At the r2SCAN0 level, Cs$_2$SnP$_2$Se$_6$ [P2$_1$/c] shows an E$_f$ of -0.8 eV/atom.

In the lab, Na2Ti6O13 (C2/m) shows a volume of 12.20 Å³/atom (diffraction). At the PBE+D3 level, Na2Ti6O13 [C2/m] shows a volume per atom of 12 A^3/atom.

According to revTPSS, C14 YOs$_2$ has a site-resolved spin magnetic moment of Os of 0.00 μ_B.

As measured, Cr3Ga (Pm-3n) has a = 4.645 Å (Cr3Si type). At the AM05 level, A15 Cr$_3$Ga shows an a of 4.531 Å.